HSE06 run on MgSn2O3 [P3m1] finished: computed energy gap = 2.0 eV
HSE06 run on rubidium hexafluoroiridate(V) (RbIrF6) [R-3m, #166] finished: computed energy gap = 1.8 eV
HSE06 run on PdRuSi2 [P4mm, #99] finished: computed energy gap = 0.0 eV
HSE03 run on Cu2ZnCl4 [I-42m] finished: computed energy gap = 2.9 eV
LDA run on Ni2CuGa [P4/mmm, #123] finished: computed energy gap = 0.0 eV
BEEF-vdW run on Ti6Co4Si3Ge3 [Amm2, #38] finished: computed energy gap = 0.0 eV
evGW@r2SCAN run on ordered In0.25Al0.75P [Amm2, #38] finished: computed energy gap = 2.3 eV
HSE06 run on MgAl2Se2S2 [P-4, #81] finished: computed energy gap = 4.0 eV
GW (G0W0@r2SCAN) run on CuAg3Hg2Si2S8 [P1, #1], at 1.5 GPa finished: computed energy gap = 1.4 eV
rSCAN run on NaVBr6 [F-43m] finished: computed energy gap = 0.3 eV
HSE06+D3(BJ) run on Ti2SiBiTe2 [P-4m2, #115] finished: computed energy gap = 0.0 eV
r²SCAN run on zinc antimonate (ZnSb2O6) [C2, #5], on the lattice of ZnV2O6 (remark: doubtful: the cells may differ in a second way, such as a distortion that only some of them made, so their differences needn't come from the stated change) finished: computed energy gap = 0.8 eV; vs experiment: unstrained ZnSb2O6 (P42/mnm): band gap = 3.31 eV (single crystal, 295 K, UV-vis absorption edge)
r2SCAN+rVV10 run on Ir3Te4 [R-3m, #166] finished: computed energy gap = 0.0 eV
vdW-DF-cx run on Ti2TaW6 [C2/m, #12] finished: computed energy gap = 0.0 eV
HSE06 run on KNaLiAg3P2 [R3m, #160] finished: computed energy gap = 1.1 eV
r²SCAN run on Sc2PSe [Pmmn, #59], +0.75% biaxial strain in the (001) plane finished: computed energy gap = 0.0 eV
vdW-DF3-opt1 run on Ni3Li3Ga2 [Pmmm, #47] finished: computed energy gap = 0.0 eV
vdW-DF2 run on Sc4In2GaN7 [I4mm, #107] finished: computed energy gap = 0.4 eV
HSE06 run on Li9NS3 [Pm-3m, #221] finished: computed energy gap = 3.5 eV
HSE06 run on Rb2CoF6 [Fm-3m, #225], on the lattice of Cs2CoF6 finished: computed energy gap = 2.4 eV
HSE06 run on RuPd4CoSi3 [Amm2, #38] finished: computed energy gap = 0.0 eV
HSE06 run on TiMnO4 [P2_1/c, #14] finished: computed energy gap = 2.1 eV
HSE06 run on triclinic CaGe2O5 finished: computed energy gap = 4.6 eV
HSE06 run on indium(II) oxide (InO) [P4_12_12, #92] finished: computed energy gap = 3.5 eV
r²SCAN run on Ag3GeF7 [R3m, #160], -1.5% uniaxial strain along [11-20] finished: computed energy gap = 1.2 eV
HSEsol run on La2Ir3CuGa4 [P-4m2], -1% biaxial strain in the (110) plane finished: computed energy gap = 0.0 eV
PBEsol+SOC run on CoFe2Si [Fm-3m] finished: computed energy gap = 0.0 eV
HSE12s run on FeMnPt4Ni4 [P4mm, #99] (remark: not the ground state; doubtful: the cell isn't fully relaxed) finished: computed energy gap = 0.0 eV
HSE06 run on Cs2UO4 [Cmmm], +1% uniaxial strain along [100] finished: computed energy gap = 3.9 eV
HSE06 run on LiFeBr2I2 [C2, #5], -0.75% biaxial strain in the (001) plane finished: computed energy gap = 2.6 eV
HSE12s run on Co3Pd2Ge3 [P3m1] finished: computed energy gap = 0.0 eV
r2SCAN-L run on CaAg2Se4 [I4_1/a, #88], at 1 GPa finished: computed energy gap = 0.0 eV